Simulation summary

monoclinic zirconium oxide (P2$_1$/c) by r²SCAN → mean atomic volume 11.8 Å³ per atom; vs lab value: volume = 11.74 Å³/atom (diffraction)
β-tridymite silicon(IV) oxide (P6$_3$/mmc), (11$\bar{2}$0) in-plane biaxial strain of -3% by PBE+D3(BJ) → strain-induced change in total energy 20.10 meV atom⁻¹, half-trace of the in-plane stress tensor (compression negative) -6.090 GPa
ordered PdGe$_{0.5}$Si$_{0.5}$ (P2$_1$/m) by SCAN (remark: doubtful: it includes the strain energy of another functional's geometry) → ΔE$_f$ -0.56 eV/atom
MgFBr (P63/mmc), +1.2% uniaxial strain along [1-100] by GGA-PBEsol → conduction-band effective mass 0.37 m0
LaYNb2O8 (C2) by GGA-PBEsol → mean atomic volume 12.8 Å³ per atom
Al$_2$Sc$_2$YN$_5$ (R3m), (0001) in-plane biaxial strain of -2% by GGA-PBEsol (remark: doubtful: the gap is so narrow that the bands may be crossed or inverted) → calculated smallest valence-to-conduction band gap at the same k-point 0.804 eV
ZrCdO$_2$Br$_2$ (P4mm), at a pressure of 2 GPa by PBE+D3(BJ) → conduction-band effective mass 0.38 m0
ordered Sr$_{0.5}$Ca$_{0.5}$TiO$_3$ (I$\bar{4}$2m), -0.5% axial strain in the [110] direction by GGA-PBE → mean atomic volume 11.9 Å³ per atom
vanadium monotelluride (Cmcm) by GGA-PBEsol → mean atomic volume 20.7 Å³ per atom; vs lab value: VTe (P63/mmc): volume = 20.61 Å³/atom (diffraction)
NaInB2C2 (P-3m1), at 3 GPa by revTPSS → N(E) within ~0.2 eV of E$_F$ 0.209 states/eV per atom
Zn$_5$Ag$_5$Sr$_2$ (P6mm) by RPBE (remark: doubtful) → N(E) within ~0.4 eV of E$_F$ 0.483 states/eV per atom
Ni$_3$PdSi$_4$ (Pm) by rSCAN (remark: doubtful: it includes the strain energy of another functional's geometry) → ΔE$_f$ -0.45 eV/atom
Al$_2$AgNi (R3m) by EAM (force field) (remark: doubtful: it relaxed to a cell whose proportions differ from the given one's by over 8%; without LO-TO splitting) → maximum zone-center phonon frequency (no LO-TO splitting) 287 1/cm
CrTiCN (P4/mmm), lattice fixed to that of TiHfCN by GGA-PBE → mean Fermi speed 2.721 10⁵ m/s, maximum spin magnetic moment on a single atom 2.660 μ_B
trizirconium tetranitride (Fd$\bar{3}$m) by GGA-PBE → calculated band gap 0.61 eV; vs lab value: Zr3N4 (cubic Th3P4 type, I-43d): band gap = 1.6 eV (direct; spectroscopy combined with theory, soft X-ray spectroscopy)
ordered Hf$_{0.5}$Zr$_{0.5}$NiSn (R3m) by GGA-PBE → mean atomic volume 19.3 Å³ per atom
VTaMoC3 (P3m1) by GGA-PBEsol → ΔE$_f$ -0.35 eV/atom
dicalcium nitride hydride (P$\bar{3}$m1) by SevenNet-0 (machine-learned potential) → ΔE$_f$ -0.78 eV/atom
Cs2SeBrF6 (Fm-3m) by PET-MAD-S 1.6 (machine-learned potential) → mean atomic volume 22.6 Å³ per atom
SiZrO$_4$ (I$\bar{4}$m2), (001) in-plane biaxial strain of -3.6% by rigid-ion Morse (force field) (remark: doubtful: it relaxed to a cell whose proportions differ from the given one's by over 8%) → strain-induced change in total energy 38.46 meV atom⁻¹, half-trace of the in-plane stress tensor (compression negative) -14.62 GPa
SrKCO$_3$F (P$\bar{6}$m2), (11$\bar{2}$0) in-plane biaxial strain of +2% by GGA-PBE → total (electronic + ionic) dielectric constant 11.8
ordered Sn$_{0.875}$Si$_{0.125}$ (P3m1) by SCAN → mean atomic volume 33.1 Å³ per atom
tungsten tetraboride (Immm) by LDA (VWN) → N(E) within ~0.2 eV of E$_F$ 0.084 states/eV per atom
tungsten monophosphide (P$\bar{6}$m2) by GGA-PBE → N(E) within ~0.2 eV of E$_F$ 0.400 states/eV per atom, mean Fermi speed 6.565 10⁵ m/s
ZnAuMn$_2$ (P4/mmm), +1% axial strain in the [110] direction by SevenNet-l3i5 (machine-learned potential) (remark: doubtful: it relaxed to a cell whose proportions differ from the given one's by over 8%) → mean atomic volume 15.8 Å³ per atom
magnesium germanium nitride (R3m) by GGA-PBE (remark: doubtful: the gap is so narrow that the bands may be crossed or inverted) → calculated band gap 0.06 eV; vs lab value: MgGeN2 (Pna21): band gap = 4.28 eV (film, optical transmittance)
ordered Mg$_{0.5}$Zn$_{0.5}$SnO$_3$ (Pmc2$_1$) by GGA-PBE → ΔE$_f$ -1.75 eV/atom
SrSnHfZrO6 (R3m), -1.5% biaxial strain in the (0001) plane, other dimensions held by GGA-PBE (remark: doubtful) → orientationally averaged effective hole mass (harmonic average) 1.201 m0
Bi2O2Te (I4/mmm), on the lattice of Bi2O2Se by r²SCAN+D4 → calculated smallest valence-to-conduction band gap at the same k-point 1.712 eV
ordered Sn$_{0.125}$Si$_{0.375}$Ge$_{0.5}$ (P3m1) by r²SCAN+rVV10 (remark: doubtful: it includes the strain energy of another functional's geometry) → ΔE$_f$ 0.08 eV/atom
Ni$_4$PtCo$_3$Si$_4$ (Pm), +1.2% shear deformation between [010] and [100] by GGA-PBE → strain-induced change in total energy 0.521 meV atom⁻¹, shearing stress 1.228 GPa
ordered NbAs$_{0.5}$P$_{0.5}$ (Imm2), (100) in-plane biaxial strain of +1% by GGA-PBEsol → lattice parameter a 3.327 Å, lattice constant b 3.437 Å, cell length c 11.56 Å, mass density 7.330 g cm⁻³, mean nearest-neighbor separation 2.548 Å, shortest As–neighbor distance in the first coordination shell 2.595 Å